crystal; space group; functional; remark; result; measured
NbTaCTe; No. 44; GGA-PBEsol; doubtful: the average over energy may be far from the value at the Fermi level itself, and can even change the other way; mean density of states in a window of roughly ±0.4 eV centred on E_F 0.399 states/eV per atom; -
NiSe; R3m; PET-OMat-S (machine-learned potential); -; cell volume per atom 16.1 Å³ per atom; NiSe (P63/mmc): volume 15.51 Å³/atom (diffraction)